1. Zr2GaC (R3m): GGA-PBEsol ΘD (elastic) 472.0 K
2. HfZrTaCu (I4/mmm): PET-OMat-S (machine-learned potential) ΘD (elastic) 275.9 K
3. HfYB4 (Pmmm): r2SCAN meta-GGA ΘD (elastic) 740.7 K
4. RbMgCuSe2 (Cmme): GGA-PBEsol ΘD (elastic) 172.1 K
5. InAl3SbAs3 (Pm): MACE-MPA-0 (machine-learned potential) ΘD (elastic) 290.9 K
6. AuAlSe2 (P42/m): GGA-PBEsol ΘD (elastic) 121.4 K
7. LaCuGa (Imm2): PET-OMat-S (machine-learned potential) ΘD (elastic) 230.6 K
8. SrTaNO2 (P4mm): GGA-PBEsol ΘD (elastic) 471.9 K
9. Bi2Te2O7 (C2/m): GGA-PBEsol ΘD (elastic) 230.9 K
10. CdAl4As4S (R3m): GGA-PBEsol ΘD (elastic) 342.9 K
11. LaPt2Si (R-3m): GGA-PBEsol ΘD (elastic) 215.0 K [lab value: LaPt2Si (Cmcm): Debye temperature 225 K (polycrystal, calorimetric, low-temperature specific heat)]
12. TiPtSi (P-62m): DFT-LDA ΘD (elastic) 430.3 K
13. AuAg (Pmmn): r2SCAN meta-GGA ΘD (elastic) 180.8 K
14. CsLaSe2 (R-3m): GGA-PBEsol ΘD (elastic) 195.1 K
15. W2MoAl (Ama2): GGA-PBEsol ΘD (elastic) 436.4 K
16. TiSiC2 (R3m): GGA-PBEsol ΘD (elastic) 627.2 K